Calculated properties

With r²SCAN, we obtain for C incorporated on the Ge sublattice (CGe) (next to 4 Ge, 2 Mo, 1 Si and 3 W) in Mo2WGe4Si2 (space group Fmm2) (8.33% C doping) a lattice constant a of 4.587 Å, a lattice constant b of 8.142 Å, a lattice constant c of 13.82 Å, a mean distance from the doped site to its 10 nearest neighbours of 2.684 Å and a change in volume per atom of -1.103 %. With r²SCAN, we obtain for Cu incorporated on the Ni sublattice (CuNi) (12-fold site) in Ni12Zr (space group C2/m) (1 of 24 replaced) a lattice constant a of 9.275 Å, a lattice constant b of 8.021 Å, a lattice constant c of 4.634 Å, a mean distance from the doped site to its 12 nearest neighbours of 2.542 Å and a change in volume per atom of 0.338 %. With PBEsol, we obtain for Zn incorporated on the Co sublattice (ZnCo) (12-fold site) in Co4N (tetracobalt nitride) (space group Pm-3m) (1 of 32 replaced) a lattice constant a of 3.673 Å, a mean distance from the doped site to its 12 nearest neighbours of 2.650 Å and a change in volume per atom of 0.233 %. As measured, BiSCl (Pnma) has a = 7.7, b = 4, c = 9.87 Å (diffraction, on the paper's own axes). Calculations on demicheleite-(Cl) (bismuth sulfochloride) with rev-vdW-DF2 yield a lattice constant a of 7.798 Å, a lattice constant b of 3.997 Å and a lattice constant c of 9.884 Å. Calculations on PdZn8 (space group I4/mmm) with r²SCAN yield a lattice constant a of 8.160 Å, a lattice constant c of 3.755 Å, a density of 8.361 g/cm³, a mean distance to the nearest neighbour of 2.676 Å and a shortest distance between two atoms of 2.673 Å. Calculations on Al3GaSb4 (space group P3m1) with r²SCAN yield a lattice constant a of 4.351 Å and a lattice constant c of 14.34 Å. With PBEsol, we obtain for Ni3PtGe2Si2 (space group P4mm) a lattice constant a of 3.265 Å, a lattice constant c of 9.667 Å, a density of 9.227 g/cm³, a mean distance to the nearest neighbour of 2.358 Å and a mean distance from Ni to its 6 nearest neighbours of 2.439 Å. Calculations on N incorporated on the O sublattice (NO) (next to 3 Sc) in Sc2BaO4 (space group Cmcm) (1 of 24 replaced) with r²SCAN yield a lattice constant a of 3.256 Å, a lattice constant b of 10.69 Å, a lattice constant c of 10.90 Å, a mean distance from the doped site to its 3 nearest neighbours of 2.166 Å and a change in volume per atom of 0.469 %.